According to r2SCAN, the Ni-Ru-Cu compound NiRu3Cu8 in P-3m1, trigonal has an energy of formation of 0.15 eV/atom.
According to HSE06+BSE, the barium titanium vanadium oxide BaTiV2O8 in C2/m, monoclinic has a binding energy of the lowest direct exciton of 0.850 eV, an energy of the lowest bright exciton of 3.292 eV and a refractive index at 589 nm with excitons of 2.223.
According to HSE06, the Al-Zr compound AlZr3 in P63/mmc, hexagonal has an energy of formation of -0.30 eV/atom.
According to PBEsol+D3(BJ), TlCl2Br in Cm, monoclinic (at 3 GPa) has a volume of 24.4 Å³/atom.
According to r2SCAN, Ca4Pt2FeNiN2 in I4/mmm, tetragonal (+1.6% biaxial strain in the (001) plane) has a lowest optical phonon at the zone centre (negative if imaginary) of 29.52 cm⁻¹.
At the r2SCAN level, YScGe2O7 in C2, monoclinic shows a hole mass (harmonic mean over directions) of 1.891 m_e.
At the HSE06+D3 level, sulphur dioxide in Aea2, orthorhombic (at 2 GPa) shows a lattice constant a of 5.804 Å, a lattice constant b of 5.672 Å, a lattice constant c of 5.844 Å, a density of 2.212 g/cm³, a mean distance to the nearest neighbour of 1.423 Å and a shortest distance from S to its first shell of neighbours of 1.423 Å. Experimentally, SO2 (Aea2) has a = 6.07, b = 5.94, c = 6.14 Å (143 K, diffraction, on the paper's own axes). Experimentally, SO2 (phase not stated) at ambient pressure has a density of 1.928 g/cm³ (82 K).
At the HSE06 level, the Ni-Au-Zn compound Ni2AuZn3 in P4/mmm, tetragonal (on the lattice of Ni2AuCu3) shows a lowest optical phonon at the zone centre (negative if imaginary) of 91.56 cm⁻¹.
At the HSE06 level, the La-Pd-Ir-Ga compound La2PdIrGa4 in Amm2, orthorhombic shows a volume of 20.6 Å³/atom.
According to HSE06, CuAlI4 in I-4 has a volume of 40.3 Å³/atom.
At the MACE-MPA-0 (machine-learned potential) level, the La-Sc-Ni-Ga compound LaScNi2Ga2 in P-3m1, trigonal shows an energy of formation of -0.63 eV/atom.
According to DD-RSH-CAM, Al6P5As in Pmm2, orthorhombic has a calculated smallest direct gap of 2.265 eV.
At the r2SCAN level, ordered Al0.75Ga0.25N in Amm2, orthorhombic shows an energy of formation of -1.35 eV/atom.
At the HSE06 level, ordered Ga0.25Al0.75Sb in Pmm2, orthorhombic shows a volume of 29.3 Å³/atom.
At the r2SCAN level, SrAs3 in C2/m (on the lattice of SrP3) shows a calculated band gap of 0.18 eV.
At the r2SCAN level, zinc tin phosphide in P-4m2, tetragonal (+1.6% biaxial strain in the (001) plane) shows a strain normal to the (001) plane of -1.596 %.